1. hafnium gallium carbide Hf2GaC [R-3m, rhombohedral]: mBEEF cell volume per atom 15.8 Å^3/atom
2. VWRhPt intermetallic [Pmmm, orthorhombic]: HSE12 cell volume per atom 14.1 Å^3/atom
3. Al3As3GaSb [Cm, monoclinic], -0.5% biaxial strain in the (100) plane: PBEsol cell volume per atom 24.0 Å^3/atom
4. In2TlAl2Sb5 [Imm2]: r2SCAN cell volume per atom 33.1 Å^3/atom
5. zinc hexafluorostannate (ZnSnF6) [R-3, rhombohedral]: r2SCAN+rVV10 cell volume per atom 12.7 Å^3/atom; vs expt.: volume = 13.55 Å³/atom (diffraction)
6. Cs2CdS2 [Ibam], +0.8% biaxial strain in the (010) plane: LDA cell volume per atom 32.9 Å^3/atom
7. MoAl5 intermetallic [P6322, hexagonal]: TPSS cell volume per atom 15.2 Å^3/atom; vs expt.: volume = 15.43 Å³/atom (diffraction)
8. lanthanum aluminum telluride La2AlTe [Cmcm, orthorhombic]: HSE06 cell volume per atom 32.1 Å^3/atom